{"formula": "CoNiSc2Zn2Zr2", "sg": "I4mm, no. 107", "xc": "r2SCAN+SOC", "V/N [Å3/atom]": 17.1}
{"formula": "AlB3N4", "sg": "P-43m, no. 215", "case": "uniaxial strain ∥ [111]: -1.5%", "xc": "PBEsol", "lowest zone-center optical phonon frequency (negative if imaginary) [cm⁻¹]": 452.2, "average κL at 300 K [W/m-K]": 153.7, "κph(300 K) perpendicular to the c axis [W/m-K]": 147.9, "c-axis lattice thermal conductivity at 300 K [W/m-K]": 165.5, "average κL at 300 K (isotopically pure) [W/m-K]": 162.3}
{"formula": "Pd3Pt", "sg": "P-6m2, no. 187", "case": "keeping the PtAu3 lattice", "xc": "HSE06", "theoretical electronic band gap [eV]": 0.00}
{"formula": "Al2InN4Sc", "sg": "R3m, no. 160", "case": "+1% equibiaxial strain in (0001)", "xc": "HSE06", "theoretical minimum direct energy gap [eV]": 3.767}
{"formula": "barium metatantalate", "sg": "P-31m, no. 162", "case": "-1.5% equibiaxial strain in (11-20)", "xc": "r2SCAN", "strain perpendicular to the (11-20) plane [%]": 1.266}
{"formula": "AlIn6Sb7", "sg": "R3m, no. 160", "xc": "PBEsol", "E_form [eV atom⁻¹]": -0.07}
{"formula": "C4CrNb3", "sg": "Pm-3m, no. 221", "case": "+1% equibiaxial strain in (001)", "xc": "PET-OMat-S (machine-learned potential)", "strain energy [meV per atom]": 4.195, "average of the two in-plane principal stresses (tension taken as positive) [GPa]": 5.965}
{"formula": "AsIn3N2", "sg": "P3m1, no. 156", "xc": "PET-OMAD-S (machine-learned potential)", "remark": "without LO-TO splitting", "highest optical phonon frequency at Γ [cm⁻¹]": 524}
{"formula": "ilmenite-type magnesium metagermanate", "xc": "HSE06+D3(BJ)", "theoretical electronic band gap [eV]": 5.62, "experiment": "MgGeO3 (Pbca): optical gap = 5.68 eV (polycrystal, 295 K, diffuse reflectance)"}
{"formula": "tin(IV) sulfide", "sg": "R-3m, no. 166", "case": "-1.6% equibiaxial strain in (0001)", "xc": "PET-MAD-S 1.6+D3(BJ) (machine-learned potential)", "lowest zone-center optical phonon frequency (negative if imaginary) [cm⁻¹]": 22.00}
{"formula": "Al2BaHg2Mg", "sg": "P-3m1, no. 164", "xc": "r2SCAN", "a [Å]": 4.625, "cell length c [Å]": 8.081, "mass density [g/cc]": 6.842, "average nearest-neighbor distance [Å]": 2.902}
{"formula": "α-dimagnesium tricarbide", "xc": "HSE06", "theoretical minimum direct energy gap [eV]": 3.522}
{"formula": "LaPSeSr", "sg": "R3m, no. 160", "case": "-0.8% equibiaxial strain in (0001)", "xc": "r2SCAN", "theoretical minimum direct energy gap [eV]": 1.492}
{"formula": "B2CdGeO6", "sg": "R-3, no. 148", "xc": "SCAN+rVV10", "theoretical minimum direct energy gap [eV]": 4.506}
{"formula": "ordered Si0.5Ge0.5C", "sg": "P-4m2, no. 115", "xc": "PBEsol", "G_VRH [GPa]": 167.5, "Young's modulus E in the Hill approximation [GPa]": 394.4, "maximum zone-centre phonon frequency ω_max of the modelled cell [cm⁻¹]": 790.8, "ΔH_mix relative to SiC (F-43m) and GeC (F-43m) [meV per atom]": 6.702, "ν_VRH": 0.177, "polycrystalline P-wave velocity [km/s]": 9.564}
{"formula": "rhombohedral BiAlO3", "sg": "R3c", "case": "+2.25% shear strain between [1-100] and [11-20]", "xc": "r2SCAN", "static dielectric constant ε0": 47.5, "experiment": "unstrained BiAlO3 (rhombohedral, R3c): static permittivity = 94.2 (ceramic, 298 K)"}
{"formula": "IrRh3Sb4Ti4", "sg": "P-43m, no. 215", "xc": "PBEsol", "CBM effective mass [m0]": 0.63}
{"formula": "ordered Mg0.75Cd0.25O", "sg": "Pmmm, no. 47", "case": "uniaxial strain ∥ [100]: -0.75%", "xc": "PET-MAD-S 1.6+D3(BJ) (machine-learned potential)", "V/N [Å3/atom]": 10.2}
{"formula": "AuCa2P2Pt", "sg": "P-6m2, no. 187", "xc": "HISS+SOC", "V/N [Å3/atom]": 20.3}
{"formula": "Ag2CaSe2", "sg": "P-3m1, no. 164", "xc": "AFQMC", "cohesive energy (E_coh) [eV atom⁻¹]": 3.487}
{"formula": "Al2In3N3P2", "sg": "R3m, no. 160", "xc": "HISS", "V/N [Å3/atom]": 16.7}
{"formula": "MnP-type iridium monosilicide", "sg": "Pnma, no. 62", "xc": "LDA", "remark": "doubtful: the average over energy may be far from the value at the Fermi level itself, and can even change the other way", "average DOS within approximately ±0.2 eV of the Fermi level [states/eV per atom]": 0.435}
{"formula": "TaW", "sg": "Cmme, no. 67", "xc": "HSEsol", "theoretical electronic band gap [eV]": 0.00}
{"formula": "Ba2Cu2HfS4Se", "sg": "C2/m, no. 12", "xc": "LDA", "theoretical electronic band gap [eV]": 0.00}